We ran PET-OMat-S (machine-learned potential) on Pt2Ti2SiGe [P-4m2, #115] (under biaxial strain of -1.6% in the (001) plane) and found that its volume is 17 Å^3/atom.

We ran HSE06 on a freestanding sheet of Sb2Se3 and found that its electron affinity χ is 4.6 eV.

When Al2SiO5 [C2/c, #15] is calculated with PBE0, the theoretical lowest direct bandgap is 8.078 eV. Measurements on Al2SiO5 (Pnma) find a band gap of 9.1 eV (single crystal, XPS valence edge plus core-level electron energy loss onset).

We ran PBE on Re2YSiC [Cmcm, #63] and found that its formation energy from the elements is -0.5 eV atom⁻¹.

When GeSc4Te7 [P-3m1, #164] ((0001)-plane biaxial strain: +1.6%, cell clamped out of plane) is calculated with HSEsol, the theoretical lowest direct bandgap is 1.758 eV.

When SnHf2SiO8 [I-4m2, #119] (under biaxial strain of -1.5% in the (110) plane) is calculated with HSE06@PBE, the theoretical E_gap is 5.5 eV.

We ran vdW-DF-C09 on In2MgSiO6 [P-6m2, #187] and found that its formation energy from the elements is -2.1 eV atom⁻¹.

When Re2W2S3Se5 [P3m1, #156] is calculated with vdW-DF-cx, the theoretical E_gap is 0.0 eV.

We ran LDA on monoclinic ZrO2 [P2_1/c, #14] (uniaxial [001] strain of +1%) and found that its elastic strain energy is 0.442 meV per atom and its uniaxial stress σ (positive in tension) is 1.605 GPa.

We ran r2SCAN on TiGe [P6_3/mmc, #194] (remark: doubtful) and found that its mean Fermi velocity ⟨vF⟩ is 2.911 10⁵ m/s.

When cubic perovskite CsHgF3 [Pm-3m] (+2.4% biaxial strain in the (001) plane, other dimensions held) is calculated with PBE, the theoretical E_gap is 0.6 eV.

We ran MACE-MPA-0 (machine-learned potential) on AlGa2NAs2 [P3m1, #156] and found that its c44 is 33.91 GPa, its Poisson's ratio (Hill) is 0.323, its empirical-model Hv is 5.007 GPa, its polycrystalline longitudinal elastic wave velocity vl is 5.107 km s⁻¹, its vt (polycrystal) is 2.610 km s⁻¹ and its Debye temperature from elastic constants is 327.5 K.

When Ge3Si [R-3m, #166] is calculated with PBE, the volume is 23 Å^3/atom.

When LaPrCl6 [P-6] is calculated with PET-OMat-S (machine-learned potential), the volume is 27 Å^3/atom.

We ran LDA (VWN) on Ni2PtMn [P2/m, #10] and found that its total magnetic moment per atom is 1.2 μB per atom.

We ran PBE on MoW2O9 [Cmmm, #65] (uniaxial [010] strain of +1.5%) and found that its distance from O to its farthest first-shell neighbor is 1.936 Å and its average strain perpendicular to the loading direction is -0.191 %.

When KMnCrF6 [Imma] is calculated with PBE+U, the max. atomic spin moment ms is 4.670 μ_B.

When villiaumite (NaF) is calculated with PBE+D3(BJ), the εs is 5. When it is measured, the static permittivity is 5.08 (298 K, at 5 kHz).

When ScYSi2O7 [C2, #5] ([010], [100] shear strain component = +1.8%) is calculated with PET-MAD-S 1.6+D3(BJ) (machine-learned potential), the elastic strain energy is 0.746 meV per atom and the shear component of the stress tensor is 1.085 GPa.

We ran PBEsol on TaZr [Cmmm, #65] and found that its vt (polycrystal) is 1.732 km s⁻¹ and its Debye temperature from elastic constants is 216.7 K.

We ran rVV10 on AlGaBN3 [Amm2, #38] and found that its theoretical E_gap is 2.0 eV.

We ran HSE06 on LiNbS3 [R3c] (+1.5% biaxial strain in the (0001) plane) and found that its theoretical lowest direct bandgap is 1.635 eV.

We ran PBE on NbTaO5 [I4mm, #107] (under an applied pressure of 8 GPa) and found that its relative volume change is -5.336 %.

When FeCo [Cmmm, #65] is calculated with PBEsol, the distance from Fe to its farthest first-shell neighbor is 2.427 Å.